Measurements on ZnTe (P63mc) find a band gap of 2.3 eV (nanostructure, micro-photoluminescence of single nanowires at room temperature). Calculations on wurtzite ZnTe with GW (G0W0@PBE) yield a calculated minimum direct energy gap of 1.960 eV.

Calculations on ordered W0.5Mo0.5 in No. 65 with PBEsol yield a longest Mo bond length in the first coordination shell of 2.724 angstrom.

With PBEsol, we obtain for BaPd2Sb2 in No. 123 a density of states within about 0.2 eV of the Fermi energy of 0.399 states/eV per atom.

Calculations on a 2D form of CoCl2 (-0.75% uniaxial strain along the shortest lattice vector) with r2SCAN yield an electron affinity of 5.4 eV.

Calculations on ordered Ge0.5SiSn0.5C in No. 44 (+0.5% axial strain in the [010] direction) with optB88-vdW yield a calculated bandgap energy of 0.0 eV.

Calculations on B2 MgAg in No. 221 with EAM (force field) yield an energy difference ΔE with respect to the P3m1 phase of 70.53 meV atom⁻¹.

Calculations on MnFe3 in P4/mmm with RPBE yield a density of states within about 0.2 eV of the Fermi energy of 1.099 states/eV per atom, an average Fermi velocity of 2.679 10⁵ m/s, a spin polarisation in the vicinity of the Fermi level of 49.90 % and a largest local magnetic moment (spin contribution) of 2.199 Bohr magnetons.

With PBEsol, we obtain for MgCdZnO3 in No. 156 (-1% biaxial strain parallel to (11-20)) a unit-cell parameter a of 3.083 angstrom, a lattice parameter c of 7.627 angstrom, a mass density of 6.553 g cm⁻³, a nearest-neighbor distance averaged over all atoms of 2.144 angstrom, a shortest O–X distance (X in the first shell) of 2.101 angstrom and a longest O bond length in the first coordination shell of 2.327 angstrom.

In the lab, InP (F-43m) shows a density of 4.784 g/cm³. Calculations on InP in No. 166 with PBE+D3(BJ) yield a mass density of 4.703 g cm⁻³, a nearest-neighbor distance averaged over all atoms of 2.391 angstrom, a unit-cell parameter a of 4.145 angstrom, a lattice parameter c of 20.76 angstrom and an average In-site bond length (4 nearest neighbors) of 2.633 angstrom.

Calculations on Sr2RuSnO6 in No. 87 (+1.6% axial strain in the [001] direction) with PBE yield a total magnetic moment per atom of 0.2 Bohr magnetons per atom.

Calculations on Mg2SnZnO4 in No. 107 with PBEsol yield a mass density of 5.299 g cm⁻³, a nearest-neighbor distance averaged over all atoms of 2.073 angstrom, a unit-cell parameter a of 3.075 angstrom, a lattice parameter c of 19.66 angstrom and an average Zn-site bond length (4 nearest neighbors) of 2.084 angstrom.

Calculations on zinc blende CoN with PET-OMat-S (machine-learned potential) yield a polycrystalline longitudinal sound velocity of 6.707 km s⁻¹, a vt (polycrystal) of 2.275 km s⁻¹ and a Debye temperature from elastic constants of 362.6 K.

Measurements on Li3P (hexagonal Na3As-type, P63/mmc) find a bulk modulus of 30 GPa (powder, 300 K, XRD pressure-volume data). Calculations on Li3P in No. 225 with r2SCAN+D3(BJ) yield a bulk elastic modulus of 49 GPa.

With PET-MAD-S 1.6 (machine-learned potential), we obtain for Ta3CN2 in No. 44 ([001], [100] shear strain component = +3.38%) an elastic strain energy of 7.661 meV atom⁻¹ and a shear stress σs of 6.116 GPa.

Calculations on TiWCu4 in No. 216 with PET-OMat-S (machine-learned potential) (remark: without LO-TO splitting) yield a highest optical phonon frequency at Γ of 361 cm-1.

With PBE, we obtain for OsPAs in Pmn21 (remark: doubtful) an average high-frequency dielectric constant of 19.56 and a long-wavelength index of refraction (isotropic average) of 4.422.

With r2SCAN, we obtain for SrMn2Sn2O7 in Cmcm a total magnetic moment per atom of 0.0 Bohr magnetons per atom.

With HSE06, we obtain for alumotantite (AlTaO4) (-1.6% biaxial strain parallel to (010)) a calculated bandgap energy of 5.0 eV.

Calculations on ordered W0.5Mo0.5S1.5Se0.5 in No. 8 (-2% biaxial strain parallel to (100)) with GFN1-xTB (tight binding) (remark: doubtful) yield an electron band mass of 0.82 m0.

With SevenNet-l3i5 (machine-learned potential), we obtain for ScInGa2S6 in No. 164 a lowest Γ-point phonon frequency excluding acoustic modes (imaginary reported as negative) of -94.00 cm-1.

When GaN (P63mc) is measured, the volume is 11.52 Å³/atom (diffraction). Calculations on zinc blende GaN with r2SCAN yield a volume per atom of 11 Å3/atom.

Calculations on RuCo3Si8 in C2/m (at 6 GPa) with GFN1-xTB (tight binding) yield a volume per atom of 14 Å3/atom.

Experimentally, Nb (Im-3m) has a volume of 18.56 Å³/atom (diffraction). Calculations on face-centered cubic Nb with PBEsol yield a volume per atom of 18 Å3/atom.

Measurements on CdSe (P63mc) find a volume of 28.05 Å³/atom (diffraction). With PW91, we obtain for zinc blende CdSe a volume per atom of 30 Å3/atom.

Calculations on PtPbSi in No. 216 with PBEsol yield a volume per atom of 21 Å3/atom.

Calculations on VCuI2F in No. 10 with PBEsol yield a total magnetic moment per atom of 0.6 Bohr magnetons per atom.

Calculations on Hg5STe4 in I4/mmm with AM05 yield a density of states within about 0.2 eV of the Fermi energy of 0.485 states/eV per atom, a G_VRH of 25.98 GPa, a Hill Young's modulus EH of 69.63 GPa, a c33 of 124.3 GPa, a c44 of 16.81 GPa and a vt (polycrystal) of 1.601 km s⁻¹.

When unstrained LaSO (Cmce) is measured, the highest zone-centre phonon is 498 cm⁻¹ (powder, Raman). With r2SCAN, we obtain for LaSO in Cmce (-1.5% uniaxial strain along [100]) (remark: without LO-TO splitting) a highest optical phonon frequency at Γ of 503 cm-1.

Calculations on ordered HgS0.5Se0.5 in No. 8 (ε_biax = +2.4% in the (010) plane, all other strains zero) with PBEsol yield an elastic strain energy of 11.04 meV atom⁻¹ and an average of the two in-plane principal stresses (tension taken as positive) of 2.597 GPa.

With PBE, we obtain for InGaAs2 in P3m1 a volume per atom of 27 Å3/atom.

With MACE-MPA-0 (machine-learned potential), we obtain for HfZrNb2N4 in Pmmm (+2.25% biaxial strain in the (100) plane) an elastic strain energy of 13.80 meV atom⁻¹ and an average of the two in-plane principal stresses (tension taken as positive) of 8.456 GPa.

With PBEsol, we obtain for GeSiO3 in Pm-3m a volume per atom of 9 Å3/atom.